Calculated properties

At the HSE06 hybrid DFT level, baddeleyite-type NOTa shows a theoretical minimum direct band gap of 3.331 eV. In experiments on it, the smallest direct gap is 2.67 eV (powder, optical). According to DFT-LDA, BeMg3Te4 in Cm (-1.5% [010] uniaxial strain) has a theoretical minimum direct band gap of 2.090 eV. According to HSE06 hybrid DFT, ordered TiNiGe0.5Si0.5 in R3m (using the Ti2Pt2GeSi cell parameters) has a theoretical minimum direct band gap of 1.340 eV. At the vdW-DF2 level, MgAcSiBr in R-3m shows a theoretical minimum direct band gap of 1.111 eV. At the BEEF-vdW level, rhombohedral barium titanium oxide (+0.75% [11-20] uniaxial strain) shows a theoretical minimum direct band gap of 3.078 eV. Experiment gives unstrained BaTiO3 (tetragonal, P4mm) a smallest direct gap of 3.05 eV (single crystal, 298 K, from k^2 extrapolation, optical absorption edge). According to HSE06 hybrid DFT, AsAu2S4Sb in P1 has a theoretical minimum direct band gap of 2.341 eV. According to HSE06 hybrid DFT, ordered Sn0.4Ge0.6S0.4Te0.6 in Cm has a theoretical minimum direct band gap of 0.610 eV. At the HSE06 hybrid DFT level, CsRbNaAlH6 in F-43m (+1% biaxial strain in the (001) plane) shows a theoretical minimum direct band gap of 3.555 eV. According to PBEsol+SOC, rocksaline MgMoN2 has a theoretical minimum direct band gap of 1.543 eV. According to HSE06 hybrid DFT, ordered In0.5Ga0.5As in Cm ((001) in-plane biaxial strain of -0.75%) has a theoretical minimum direct band gap of 0.699 eV. Experiment gives In0.5Ga0.5As (alloy, F-43m) a band gap of 0.72 eV (polycrystal, 300 K, direct, n = 5e16 to 2.5e18 cm-3, photoconductivity). According to HLE17, indium tantalate in Cmmm (under uniaxial strain of +2% in the [100] direction, other dimensions fixed) has a theoretical minimum direct band gap of 2.535 eV. According to QSGW, 4H-Ge in P63/mmc (-1.6% uniaxial strain along [11-20]) (remark: doubtful) has a theoretical minimum direct band gap of 0.871 eV. According to DD-r²SCANH, BrCl5Cs2Po in I4mm has a theoretical minimum direct band gap of 5.444 eV. According to r²SCAN50, ordered Mg0.2Zn0.4Hg0.4Te in Imm2 has a theoretical minimum direct band gap of 3.571 eV. At the r2SCAN meta-GGA level, LuSbSnTe4 in R3m shows a theoretical minimum direct band gap of 0.579 eV. At the GGA-PBEsol level, GeSi2 in P-3m1 (1.5 GPa) shows a theoretical minimum direct band gap of 1.203 eV. At the HSE06+D3(BJ) level, BTe in R-3m shows a theoretical minimum direct band gap of 3.299 eV. At the LAK level, K2CdBr2Cl2 in C2/m (-2.25% biaxial strain in the (001) plane) shows a theoretical minimum direct band gap of 4.381 eV. According to HSE06 hybrid DFT, AlB2N3 in P63mc (4 GPa) has a theoretical minimum direct band gap of 6.709 eV. According to HSE06 hybrid DFT, ordered In0.75Al0.25As in P3m1 ((0001) in-plane biaxial strain of +1.5%) has a theoretical minimum direct band gap of 0.750 eV, a ΔE vs. the undeformed cell of 4.958 meV/atom and a mean in-plane normal stress in the tension-positive convention of 1.916 GPa. According to M06-2X, CdPbSe4Sn2 in C2/m has a theoretical minimum direct band gap of 3.036 eV. According to HSE06 hybrid DFT, ordered Ba0.75Sr0.25HfO3 in Amm2 has a theoretical minimum direct band gap of 5.351 eV. At the TM level, Al2AsSb in P3m1 (+1% biaxial strain in the (0001) plane, other dimensions held) shows a theoretical minimum direct band gap of 0.508 eV. According to r²SCAN+rVV10, PtS3SeSn in Cm (+1% [001] uniaxial strain) has a theoretical minimum direct band gap of 1.283 eV. At the r²SCANh level, CaMo2O4 in I41/amd (+3.6% [100] uniaxial strain) shows a theoretical minimum direct band gap of 1.802 eV and a maximum spin magnetic moment on a single atom of 2.278 μ_B. According to HSEsol, AlLaLi2O4 in I-42m has a theoretical minimum direct band gap of 6.614 eV. According to r2SCAN meta-GGA, Na2ZnSnSTe3 in Cm (on the lattice of Ag2ZnSnSTe3) has a theoretical minimum direct band gap of 0.751 eV. According to HSEsol, As2Be2Ca in P-3m1 has a theoretical minimum direct band gap of 2.082 eV. At the HSE06 hybrid DFT level, ordered Ga0.2Al0.8As0.4P0.6 in I-4m2 shows a theoretical minimum direct band gap of 2.120 eV. At the SCAN level, Ba2Ge in Fm-3m (remark: doubtful: the gap is so narrow that the bands may be crossed or inverted) shows a theoretical minimum direct band gap of 0.135 eV. According to r²SCANh, Cl2Cs in I4/mmm (under uniaxial strain of -1.5% in the [100] direction, other dimensions fixed) has a theoretical minimum direct band gap of 3.260 eV. According to r²SCAN+D3(BJ), I6KLaTl2 in R3 has a theoretical minimum direct band gap of 3.259 eV.